According to r2SCAN meta-GGA, ordered Ga$_{0.2}$Al$_{0.8}$N in #82 has a volume of 10.6 Å³/atom.
At the DFT (PBEsol) level, AlNbTe$_2$ in #164 shows a volume of 22.9 Å³/atom.
According to r2SCAN meta-GGA, CeFeGe$_2$ in #11 has a volume of 19.5 Å³/atom.
According to r²SCAN+rVV10, Ta$_{12}$W$_4$InSe$_7$ in #99 has a volume of 18.2 Å³/atom.
According to r2SCAN meta-GGA, LiB6N4 in P-3m1 has a volume of 9.3 Å³/atom.
According to r2SCAN meta-GGA, WOs$_3$ in #59 has a volume of 14.5 Å³/atom.
At the r2SCAN meta-GGA level, BaYGe in #62 shows a volume of 31.6 Å³/atom.
According to HSE06 hybrid DFT, InGaO$_3$ in #33 has a volume of 11.9 Å³/atom. Measurements on InGaO3 (P63/mmc) find a volume of 11.42 Å³/atom (diffraction).
According to r2SCAN meta-GGA, RbHgF3 in Pnma has a volume of 18.3 Å³/atom. In the lab, RbHgF3 (Pm-3m) shows a volume of 17.86 Å³/atom (diffraction).
According to r2SCAN meta-GGA, LiY$_9$C$_6$ in #162 has a volume of 21.7 Å³/atom.
At the r2SCAN meta-GGA level, KC3ON4H in Fdd2 shows a volume of 11.8 Å³/atom.
At the r2SCAN meta-GGA level, RbNb2O4 in Pmmn shows a volume of 15.3 Å³/atom.
At the r2SCAN meta-GGA level, MgIr$_8$Ga$_7$ in #221 shows a volume of 13.9 Å³/atom.
At the r2SCAN meta-GGA level, CrReO$_6$ in #225 shows a volume of 12.3 Å³/atom.
At the r²SCAN+rVV10 level, NaNd$_2$Co$_2$Si$_2$ in #139 shows a volume of 21.7 Å³/atom.
At the r2SCAN meta-GGA level, Li$_3$Ca$_2$PN$_4$ in #4 shows a volume of 11.3 Å³/atom.
According to r²SCAN+U+rVV10, Mn$_{13}$(As$_3$O$_6$)$_4$(OH)$_{14}$ in #2 has a volume of 14.4 Å³/atom.
According to r²SCAN+rVV10, Cu₂HgSnTe₃S in Cm has a volume of 27.4 Å³/atom.
At the r2SCAN meta-GGA level, NiIn3 in Cm shows a volume of 21.5 Å³/atom.
At the r2SCAN meta-GGA level, AgGaSnF$_7$ in #74 shows a volume of 15.8 Å³/atom.
According to r²SCAN+rVV10, Al$_3$IrTe$_6$ in #163 has a volume of 37.6 Å³/atom.
At the r2SCAN meta-GGA level, La$_2$Ni$_2$Se in #194 shows a volume of 23.2 Å³/atom.
At the r²SCAN+rVV10 level, HfCl$_2$ in #160 shows a volume of 20.7 Å³/atom.
At the r²SCAN+rVV10 level, Ba$_3$AuO$_4$ in #139 shows a volume of 19.4 Å³/atom.